Simulation summary

Calculations on monoclinic lithium metaphosphate in Cc with HSE yield a theoretical least direct gap of 7.66 eV. Calculations on hexagonal AlYCO in P6_3mc with r²SCAN yield a formation energy of -1.8 eV/atom. Calculations on trigonal CdPb2F6 in P-3m1 with GGA-PBE yield a formation energy of -2.3 eV/atom. Calculations on trigonal yttrium fluoride in P-3m1 with HSE yield a volume of 15 Å³/atom. Experimentally, YF3 (Pnma) has a volume of 11.96 Å³/atom (diffraction).